Computed values

crystal; symmetry; system; experimental value; method; remark; calculated bandgap energy [eV]
Bi2Te2S; -; sheet, two layers, parallel, Te over S; -; HSE06@PBE; -; 1.03
Sn₄S₂SeTe; Pm, no. 6; -; -; HSE06; -; 0.61
ZnSiS₃; Cc, no. 9; -; -; GGA-PBE; -; 2.59
BiSbSeTe₂; -; atomically thin sheet, bilayer, one layer rotated by 180°, Te directly above Sb; -; WC; -; 0.44
Ga₃SbAs₂; P3m1, no. 156; -; -; PBEsol+D3; -; 0.00
NbWAlC; P6₃mc, no. 186; -; -; GGA-PBEsol; -; 0.00
WMoS₄; P6̄m2, no. 187; -; WMoS4 (alloy, P63/mmc): band gap 1.4 eV (photoluminescence at ambient conditions); LDA; -; 0.74
TiW2VC2; Pm; -; -; GGA-PBE; -; 0.00
WTeO6; R-3; 1 + 1 superlattice; -; r2SCANh; -; 3.08
Ta₂WCo; Fm3̄m, no. 225; -; -; GGA-PBE; -; 0.00
GeSb2Se4; -; sheet; -; GGA-PBE; doubtful: the gap is so narrow that the bands may be crossed or inverted; 0.09
cubic Laves phase CaIr₂; -; -; band gap 0 eV (C15, a metal, no gap); GGA-PBEsol; -; 0.00
InS; -; sheet, two layers, parallel, S over S; -; HSE06; -; 2.42
CuAu-ordered Ga₂AsSb; P4̄m2, no. 115; -; GaAs0.5Sb0.5 (alloy, F-43m): band gap 0.81 eV; PBE+D3(BJ); -; 0.00
ScGaN2; P3m1; -; -; GW (G₀W₀@PBE); -; 3.08
PtTe; -; atomically thin sheet; -; LDA; -; 0.00
NbWAl10; P321; 2 + 2 superlattice; -; GGA-PBEsol; -; 0.00
WSeTe; -; atomically thin sheet, bilayer, parallel stacking, Te above a hollow site; -; r2SCAN+rVV10; -; 1.00
InGaS₂; -; atomically thin sheet, double layer, interlayer rotation 180°, S–S eclipsed across the interface; -; HSE06+D3(BJ); -; 2.46
molybdenum disulphide (MoS₂); -; atomically thin sheet, two monolayers stacked with a 180° twist, sulfur over hollow sites; -; LDA; -; 1.21
ZrSnS₃Te; P1, no. 1; (3,3) superlattice; -; PBE0@PBE; -; 3.08
tungsten disulphide (WS₂); -; atomically thin sheet; -; r2SCAN+rVV10; -; 2.06
Ge₄SSe₂Te; Pm, no. 6; -; -; PBE0; -; 1.83
MgCdS2; I-42d; -; -; HSE06@PBE; -; 3.19
Ag₂AlGaTe₄; P3m1, no. 156; (1,1) superlattice; -; LDA; -; 0.00
Cu₂ClBr; Pmc2₁, no. 26; -; -; HSE06; -; 1.72
rhodium silicide (RhSi); Pnma, no. 62; -; -; HSE06; -; 0.00
Al₂SeS; -; atomically thin sheet, bilayer, one layer rotated by 180°, Se directly above S; -; HSE06; -; 2.57
GeGaSbTe₄; -; atomically thin sheet, parallel-stacked bilayer, Te on top of Sb; -; rVV10; -; 0.00
AlAs; P63mc; -; AlAs (F-43m): band gap 2.16 eV (298 K); LDA; -; 0.00
SiGeO₄; F4̄3m, no. 216; (1,1) superlattice; -; HSE06; -; 6.42
gallium(II) selenide (GaSe); -; atomically thin sheet; -; HSE06; -; 2.97